Calculated properties

Q: What does GGA-PBEsol give for Ge2O8SiSn (P-1) (+0.5% biaxial strain in the (001) plane)?
A: The m_e* is 0.21 mₑ.

Task: estimate the GGA-PBEsol result for PdTe2 (P-3m1) (-0.8% biaxial strain in the (0001) plane).
Answer: unit-cell edge length a 4.008 Å, lattice parameter c 5.111 Å, mass per unit volume 8.448 g/cm³, mean nearest-neighbour (NN) spacing 2.691 Å, d_min(Te–first shell) 2.691 Å and maximum distance from Te to its first-shell neighbors 2.691 Å
Measurements on unstrained PdTe2 (Cd(OH)2 (C6) type, P-3m1) find a density of 8.3 g/cm³ (single crystal, X-ray density). Measurements on unstrained PdTe2 (merenskyite, P-3m1) find a = 4.037, c = 5.132 Å.

Q: What does PET-OMAD-S (machine-learned potential) give for InGaSc2N4 (P3m1) (on the lattice of InGaAl2N4)?
A: The lowest optical-branch frequency at the BZ center (negative for an imaginary mode) is 34.89 1/cm.

Task: estimate the GGA-PBE result for AgInO (Cmme) (remark: doubtful).
Answer: lattice parameter c 4.509 Å

Task: estimate the rev-vdW-DF2 result for 1T-TiSe2 (P-3m1).
Answer: mean atomic volume 21.4 A^3/atom
Experiment gives it a volume of 21.80 Å³/atom (diffraction).

Task: estimate the PET-OMat-S (machine-learned potential) result for PtPdNi2Ge4 (Pm) (-2.25% uniaxial strain along [010]).
Answer: mean atomic volume 15.2 A^3/atom

Task: estimate the r²SCAN result for F18Fe6LiNa2 (P321).
Answer: largest local magnetic moment (spin contribution) 4.190 μ_B

Q: What does MACE-MPA-0 (machine-learned potential) give for LaLuO3 (P3m1)?
A: The C11 is 169.3 GPa, the C12 is 150.2 GPa, the C13 is 74.77 GPa, the C33 is 147.1 GPa and the C44 is 49.55 GPa.

Q: What does GGA-PBEsol give for O2Ti (P6222)?
A: The mean atomic volume is 19.7 A^3/atom.
In the lab, O2Ti (P42/mnm) shows a volume of 10.41 Å³/atom (diffraction).

Task: estimate the GGA-PBE result for N3NbTi2 (P-3m1) (+0.75% uniaxial strain along [0001]).
Answer: average DOS within approximately ±0.2 eV of the Fermi level 0.453 states/eV per atom, E_strain 0.530 meV per atom and uniaxial stress σ (positive in tension) 2.530 GPa

Task: estimate the GGA-PBE result for Ni9SmW3 (Imm2).
Answer: mean atomic volume 13.3 A^3/atom

Q: What does SevenNet-0 (machine-learned potential) give for HfMo2N4Ti (Pmm2)?
A: The mean atomic volume is 10.5 A^3/atom.